PBE predicts that a (110)-oriented TiVSi4 surface (F222) (4.1 Å thin film) has a surface energy per unit area of 2.11 J/m^2.
PBEsol predicts that a Se substitutional on I (Se(I)) in rock salt NaI (1 of 16 replaced) has a M_tot per cell of 1 μB and a maximum spin magnetic moment on a single atom of 0.408 μB.
PBEsol gives a Zn substitutional on In (Zn(In)) in InF3 (R-3c) (1 of 8 replaced) a substitution energy E_sub of 3.88 eV.
PBE predicts that a neutral missing Si atom (V(Si)) (site 6 of 8) in GeSi2 (Pm) (supercell size: 24 atoms, chemical potential limit: Si-rich) has a defect formation enthalpy ΔHf of 2.53 eV.
PBE+D3(BJ) gives a neutral In vacancy (site 4 of 4) in Al2In2GaP5 (Pm) (40-atom cell, from the pure elements) (remark: doubtful: it includes the strain energy of another functional's geometry) a defect formation enthalpy ΔHf of 4.40 eV.
LDA gives a 2D slab of ordered Hf0.5Zr0.5S0.5Se1.5 (Pm) (1L) (remark: doubtful: it includes the strain energy of another functional's geometry) a ΔHf of -1.37 eV per atom.
r²SCAN+D3(BJ) predicts that Bi substituting for Se (site 4 of 4) in InGa3Se4 (P3m1) (1 in 16) has a cell parameter a of 3.846 Å, a length of lattice vector c of 16.19 Å, a mean distance between the dopant and its 3 nearest neighbours of 2.692 Å and a relative change in volume per atom of 1.113 %.
PBE0@PBE predicts that the (010) surface of GeSiO4 (Cmmm) (12.3 Å film) has a calculated band gap of 4.99 eV.
LDA predicts that a (110)-oriented Ru2FeSn surface (Fm-3m) (8.7 Å thin film) has a DOS within ~0.2 eV of EF of 1.142 states/eV per atom, a DOS spin polarization near EF of 16.35 % and a maximum spin magnetic moment on a single atom of 2.799 μB.
In the lab, Na3Sb (P63/mmc) shows an ionisation energy of 3.1 eV (film, effective photoemission threshold of photocathode). PBE predicts that the (0001) surface of hexagonal Na3Sb (P63/mmc) (14.2 Å film) has an IP of 2.85 eV.
Measurements on NbSi2 (P6222) find a volume of 14.60 Å³/atom (diffraction). PET-OMat-S (machine-learned potential) gives C11b NbSi2 a volume of 14.9 Å3/atom.
PBEsol gives a (110)-oriented PtNiGeSi surface (P4mm) (7.0 Å thin film) a DOS within ~0.2 eV of EF of 0.326 states/eV per atom.
PET-MAD-S 1.6+D3(BJ) (machine-learned potential) predicts that a neutral Hg antisite on the Cd site (Hg(Cd)) (site 2 of 2) in ordered Cd0.5Hg0.25Zn0.25Te (P3m1) (32-atom supercell, elemental reference states) has a defect formation enthalpy ΔHf of 0.72 eV.
LDA predicts that TaNbN2Br2 (P3m1) has a ΔHf of -0.98 eV per atom.
Measurements on bulk RbC8 (Fddd) find a band gap of 0 eV (a metal, no gap). PW91 predicts that a (10-10)-oriented RbC8 surface (P6/mmm) (4.3 Å thin film) has a calculated band gap of 0.00 eV.
rev-vdW-DF2 gives a (110)-oriented TiSi surface (Fm-3m) (10.7 Å thin film) a work function Φ of 4.66 eV.
r2SCAN predicts that a Ga substitutional on In (Ga(In)) (site 2 of 6) in In6AlAs7 (P1) (1 of 12 replaced) has a cell parameter a of 4.253 Å, a unit cell dimension b of 9.499 Å, a length of lattice vector c of 10.40 Å, a mean distance between the dopant and its 4 nearest neighbours of 2.488 Å and a relative change in volume per atom of -1.565 %.
As measured, Sb (R-3m) has a volume of 29.96 Å³/atom (4 K, diffraction). PBEsol predicts that gray antimony (Sb) has a volume of 29.6 Å3/atom.
PBE predicts that the (11-20) surface of ZnSiN2 (R-3m) (8.5 Å film) has an IP of 5.33 eV.
EAM (force field) gives a (001)-oriented FeCo2 surface (Cmcm) (4.1 Å thin film) a surface energy per unit area of 1.80 J/m^2.
PBE predicts that CoPdNi (P3m1) has a calculated band gap of 0.00 eV.
MACE-MPA-0 (machine-learned potential) predicts that ordered Mg2Sn0.5Si0.5O4 (F-43m) has a bulk modulus B of 158 GPa.
WC predicts that the (110) surface of Ta2VC3 (I4/mmm) (8.7 Å film) (remark: doubtful: the k-mesh, or the interpolation on it, may be too coarse) has a DOS within ~0.2 eV of EF of 0.469 states/eV per atom.
Experimentally, CdO (Fm-3m) has a formation enthalpy of -61.7 kcal/mol (monteponite, 298 K). PBEsol predicts that CdO (Fm-3m) (remark: doubtful: it includes the strain energy of another functional's geometry) has a ΔHf of -1.07 eV per atom.